| compound | space group | system | observed | method | remark | result |
|---|---|---|---|---|---|---|
| cubic In<sub>4</sub>As<sub>3</sub>N | P-43m, no. 215 | - | - | PBE | - | density of states within about 0.2 eV of the Fermi level 0.099 states/eV per atom |
| rhombohedral Ge<sub>3</sub>Si<sub>3</sub>N<sub>8</sub> | R3, no. 146 | uniaxially strained by +1.5% along [0001] | - | PBE0@PBE | - | calculated band gap 4.88 eV |
| Li2NbBiO6 | R3 | +1.5% biaxial strain in the (0001) plane | - | PBEsol | doubtful | hole mass (harmonic mean over directions) 2.543 m_e |
| monoclinic SnGeSb<sub>4</sub>Te<sub>8</sub> | C2/m, no. 12 | (100) biaxial strain, ε = -1.6% | - | LDA | - | density of states within about 0.4 eV of the Fermi level 0.431 states/eV per atom |
| tetragonal CdZn<sub>2</sub>Te<sub>3</sub> | I-4m2, no. 119 | +1.5% shear, axes [001] and [110] | - | PET-MAD-S 1.6 (machine-learned potential) | - | lowest optical phonon at the zone centre (negative if imaginary) 42.75 cm⁻¹ |
| Cu2FeSnSe4 | I-42m | +1.5% biaxial strain in the (001) plane, other dimensions held | - | LDA | - | density of states within about 0.4 eV of the Fermi level 0.460 states/eV per atom; largest spin moment on one atom 2.927 μB |
| alpha-silicon nitride | - | - | optical gap 5.6 eV (powder, diffuse reflectance edge) | PBE0 | - | calculated band gap 6.83 eV |
| tetragonal GdCo<sub>9</sub>As<sub>2</sub> | I4<sub>1</sub>/amd, no. 141 | - | - | PBE+U | - | formation energy -0.15 eV/atom |
| hexagonal LiBaBi | P-62m, no. 189 | uniaxially strained by +1% along [0001] | - | PBE | - | lowest optical phonon at the zone centre (negative if imaginary) 41.40 cm⁻¹ |
| monoclinic Pb<sub>2</sub>GeSiO<sub>8</sub> | Pm, no. 6 | - | - | PBEsol | - | density 7.905 g/cm³; mean distance to the nearest neighbour 1.930 Å; lattice constant a 4.552 Å; lattice constant b 3.084 Å; lattice constant c 9.623 Å; β of the conventional cell 90.47 ° |
| orthorhombic In<sub>2</sub>Ga<sub>2</sub>N<sub>3</sub>As | Pmm2, no. 25 | (100) plane strained biaxially by +1.5%, remaining dimensions unchanged | - | LDA | - | calculated band gap 0.00 eV |
| orthorhombic perovskite barium plumbate | - | uniaxially strained by -0.5% along [100] | unstrained BaPbO3 (Imma): volume 15.44 Å³/atom (diffraction) | LDA | - | volume 15.4 Å³/atom |
| trigonal Cd<sub>2</sub>STe | P3m1, no. 156 | uniaxial [11-20] strain of +1%, laterally clamped | - | HSE06 | - | calculated band gap 0.83 eV |
| trigonal K<sub>2</sub>AuCl<sub>3</sub> | P-3m1, no. 164 | - | - | PBEsol | - | electron effective mass 0.54 m_e |
| Cr3RuAs4 | P2/m | - | - | PBE | - | magnetic moment 1.04 μB/atom |
| monoclinic HfSiN<sub>2</sub>O | Cm, no. 8 | - | - | SCAN | - | hole mass (harmonic mean over directions) 1.415 m_e |